AuInSe2 in I-42m by r²SCAN+rVV10 -> average volume per atom 27.8 Å3/atom
W5Si3-type Cr5Si3 by DFT-PBEsol -> average volume per atom 11.4 Å3/atom [expt.: volume 12.18 Å³/atom (diffraction)]
Sc5MgCo4 in No. 123 by DFT (r2SCAN) -> average volume per atom 17.2 Å3/atom
BaY2PdO5 in No. 127 by hybrid DFT (HSE06) -> average volume per atom 13.8 Å3/atom [expt.: volume 13.78 Å³/atom (diffraction)]
ThPt2Si2 in No. 129 by DFT (r2SCAN) -> average volume per atom 17.9 Å3/atom
Ba7Cu16CrO16 in No. 121 by r²SCANh -> average volume per atom 15.8 Å3/atom
In3AsS2 in No. 51 by r²SCANh -> average volume per atom 28.8 Å3/atom
Nb53Cu in No. 221, nonmagnetic calculation by DFT (r2SCAN) -> average volume per atom 17.9 Å3/atom
Ag3CuTa12O32 in No. 3, nonmagnetic calculation by hybrid DFT (HSE06) -> average volume per atom 11.1 Å3/atom
Sc2Rh in I4/mmm by DFT (r2SCAN) -> average volume per atom 19.4 Å3/atom
MgZn15Nb8N24 in No. 1 by r²SCANh -> average volume per atom 12.6 Å3/atom
Ni2Cu3Ga8 in No. 65 by DFT (r2SCAN) -> average volume per atom 14.5 Å3/atom
Bi7PtSb24Se48 in P1 by r²SCAN+rVV10 -> average volume per atom 28.3 Å3/atom
BaGaN in No. 63 by DFT (r2SCAN) -> average volume per atom 22.7 Å3/atom
Ta2BS in P63/mmc by r²SCAN+rVV10 -> average volume per atom 13.9 Å3/atom
ThMn2Si2 in No. 139 by DFT (r2SCAN) -> average volume per atom 17.6 Å3/atom [expt.: volume 16.70 Å³/atom (diffraction)]